Simulation summary

PBE+D3(BJ) run on GaGeTe (gallium germanium telluride) (space group R-3m) finished: volume = 27.6 Å^3/atom
Stillinger-Weber (force field) run on ordered Cd0.75Zn0.25Se0.5Te0.5 (space group Cm) finished: volume = 29.3 Å^3/atom
PBE run on Na3AgGe2S6 (space group P1) finished: volume = 25.2 Å^3/atom
PBE run on corundum-type In2O3 (space group R-3c) finished: volume = 13.2 Å^3/atom; vs experiment: volume = 12.61 Å³/atom (diffraction)
PBE run on Ti6BSi2 (space group P-62m) finished: volume = 14.7 Å^3/atom; vs experiment: volume = 14.86 Å³/atom (diffraction)
PET-OMat-S (machine-learned potential) run on K2SeBr6 (potassium hexabromoselenate) (space group I4/mmm) finished: volume = 34.2 Å^3/atom; vs experiment: K2SeBr6 (Fm-3m): volume = 30.91 Å³/atom (diffraction)
PBE+D3(BJ) run on epsilon-indium monoselenide finished: volume = 29.0 Å^3/atom
LDA run on HfWO5 (space group Cc) finished: volume = 11.8 Å^3/atom
SevenNet-0 (machine-learned potential) run on NiFe (space group R-3m) finished: volume = 11.3 Å^3/atom; vs experiment: NiFe (P4/mmm): volume = 11.49 Å³/atom (diffraction)
PBEsol run on ordered Al0.25In0.75As0.5Sb0.5 (space group Fmm2) finished: volume = 29.8 Å^3/atom
PET-OMat-S+D3(BJ) (machine-learned potential) run on LiScTeSe (space group R3m) finished: volume = 27.5 Å^3/atom
MACE-MPA-0 (machine-learned potential) run on GaYO3 (space group R-3c) finished: volume = 11.4 Å^3/atom
PET-OMat-S (machine-learned potential) run on ZrPtGe2 (space group Pmn2_1) finished: volume = 18.1 Å^3/atom
PET-MAD-S 1.6 (machine-learned potential) run on Ru2CuAl6 (space group C2/m) finished: volume = 13.8 Å^3/atom
bond-order (force field) run on CdZnTe2 (space group P3m1) finished: volume = 30.7 Å^3/atom
SevenNet-l3i5 (machine-learned potential) run on HfSiO4 (hafnium orthosilicate) (space group I4_1md) finished: volume = 10.4 Å^3/atom; vs experiment: HfSiO4 (I41/amd): volume = 10.73 Å³/atom (diffraction)